fluorite-type CoSi2 (Fm-3m) by PET-MAD-S 1.6 (machine-learned potential) → mean atomic volume 12 Å3/atom; vs experimental value: volume = 12.87 Å³/atom (diffraction)
Cu2Ni2O3 (Fddd) by PBE+U → mean atomic volume 13 Å3/atom
Hf3Nb3C2N4 (Cm) by optB88-vdW → mean atomic volume 12 Å3/atom
ZrNbN2 (P4/mmm) by PET-MAD-S 1.6 (machine-learned potential) → mean atomic volume 11 Å3/atom
Cu2Mn2AsSb (P2_1/m), -3% axial strain in the [100] direction by DFT-PBE → mean atomic volume 16 Å3/atom
YSc2In2N5 (I4/mmm) by DFT-PBE → mean atomic volume 13 Å3/atom
Sr2HgB2O6 (R-3m), under biaxial strain of -2% in the (0001) plane by DFT-r2SCAN → mean atomic volume 13 Å3/atom
B20 CoSi (P2_13), pressure: 8 GPa by DFT-r2SCAN → mean atomic volume 10 Å3/atom
InHF2 (P4/mmm), under biaxial strain of -0.8% in the (001) plane by DFT-PBEsol → mean atomic volume 16 Å3/atom
CsBaI3 (Pnma) by DFT-r2SCAN → mean atomic volume 51 Å3/atom
Ag3CuNi2Sn2 (Pm) by PET-OMat-S (machine-learned potential) → mean atomic volume 16 Å3/atom
CuPt-ordered In2PAs by DFT-PBEsol → mean atomic volume 27 Å3/atom
CdZn3Se2Te2 (Pm) by DFT-PBEsol → mean atomic volume 26 Å3/atom
Bi2O2S (I4/mmm) by PET-MAD-S 1.6 (machine-learned potential) → mean atomic volume 18 Å3/atom
Mg2ZnO3 (C2/m) by MACE-MPA-0 (machine-learned potential) → mean atomic volume 10 Å3/atom
HgAl2Te4 (I-4) by DFT (LDA) → mean atomic volume 31 Å3/atom
SrCaCd4P4 (C2/m) by DFT-r2SCAN → mean atomic volume 23 Å3/atom
melonite (NiTe2) by rev-vdW-DF2 → mean atomic volume 23 Å3/atom; vs experimental value: volume = 22.94 Å³/atom (diffraction)
L12 LaSn3 (Pm-3m), +0.75% axial strain in the [001] direction by DFT-r2SCAN → mean atomic volume 28 Å3/atom; vs experimental value: unstrained LaSn3 (Pm-3m): volume = 27.34 Å³/atom (diffraction)
In2GaYN4 (Pm), +1% axial strain in the [001] direction by SevenNet-l3i5 (machine-learned potential) → mean atomic volume 15 Å3/atom
Nb3TaO8 (Cmmm) by SevenNet-0 (machine-learned potential) → mean atomic volume 12 Å3/atom
rutile ZnF2 (P42/mnm), +0.8% uniaxial strain along [100] by DFT-PBEsol → mean atomic volume 12 Å3/atom; vs experimental value: unstrained ZnF2 (P42/mnm): volume = 11.56 Å³/atom (diffraction)
Ti3VO8 (C222) by PET-OMat-S (machine-learned potential) → mean atomic volume 12 Å3/atom
Ge3Ga2Se6 (R3m) by DFT (LDA) → mean atomic volume 22 Å3/atom